DFT results

Calculations on BaSrZr2O6 (space group Amm2) (+3% biaxial strain in the (010) plane) with DFT (PBE) yield a longest O–X distance (X = first-shell neighbor) of 2.195 Å and a strain along the (010) plane normal of -1.923 %.

With rigid-ion Morse (force field), we obtain for TiSiO4 (space group P2) a bulk modulus B<sub>0</sub> of 18 GPa.

Calculations on SnPbSeTe (space group P2<sub>1</sub>/m, no. 11) with hybrid DFT (HSE06) (remark: doubtful: the step to a band edge, which was taken from another method's bands, may not hold here) yield a calculated band gap of 0.3 eV.

Calculations on a 2D sheet of CdTeMoO<sub>6</sub> with DFT-LDA yield a calculated min. direct gap of 3.279 eV.

Calculations on Cs<sub>2</sub>Sb<sub>2</sub>Fe<sub>2</sub>O<sub>7</sub> (space group P-3m1, no. 164) with DFT (r2SCAN) yield a maximum atom-resolved spin moment of 3.940 Bohr magnetons.

With Stillinger-Weber (force field), we obtain for Cd<sub>2</sub>ZnSe<sub>3</sub> (space group P3m1, no. 156) an average volume per atom of 26 A^3/atom.

Calculations on Ba2FeNbO6 (space group P4/mmm) with DFT (PBEsol) (remark: not the ground state) yield a ΔH<sub>f</sub> of -2.6 eV atom⁻¹.

Calculations on t-lanthanum orthoniobate with DFT (PBE) yield an average volume per atom of 14 A^3/atom. Experiment gives LaNbO4 (C2/c) a volume of 13.85 Å³/atom (diffraction).

With PET-OMat-S (machine-learned potential), we obtain for MoP (space group P-6m2) (at 10 GPa) an average volume per atom of 14 A^3/atom. Measurements on MoP (P-6m2) at ambient pressure find a volume of 14.35 Å³/atom (diffraction).

Calculations on TaZrTi<sub>2</sub>Si<sub>4</sub> (space group Pmmm, no. 47) with DFT (PBEsol) yield an average volume per atom of 15 A^3/atom.

Calculations on FeCoPtNi (space group Pmmm, no. 47) (-1.2% (010) biaxial strain) with DFT (PBEsol) yield a longest Co–X distance (X = first-shell neighbor) of 2.581 Å and a strain along the (010) plane normal of 1.421 %.

Calculations on BaSrIn<sub>2</sub>O<sub>5</sub> (space group Cc, no. 9) with PBEsol+D3 yield a calculated band gap of 1.0 eV.

Calculations on BiNiO3 (space group R3c) (+4.5% biaxial strain in the (11-20) plane, other dimensions held) with SevenNet-l3i5 (machine-learned potential) yield a strain-induced change in total energy of 38.88 meV atom⁻¹ and a ⟨σ<sub>∥</sub>⟩ (tension positive) of 10.34 GPa.

With DFT (PBEsol), we obtain for ordered Ti<sub>0.5</sub>Zr<sub>0.5</sub>O<sub>2</sub> (space group R-3m, no. 166) (P = 10 GPa) a calculated min. direct gap of 1.865 eV. As measured, Ti0.5Zr0.5O2 (alloy, Pbcn) at ambient pressure has a band gap of 3.65 eV (diffuse reflectance at room temperature).

Calculations on VNbSiN (space group R3m, no. 160) (P = 6 GPa) with DFT (PBEsol) yield a N(E) within ~0.2 eV of E<sub>F</sub> of 0.902 states/eV per atom and an average electron speed at the Fermi level of 3.123 10⁵ m/s.

Calculations on YPtAl (space group P-62m) with DFT (r2SCAN) (remark: doubtful) yield a N(E) within ~0.2 eV of E<sub>F</sub> of 0.632 states/eV per atom.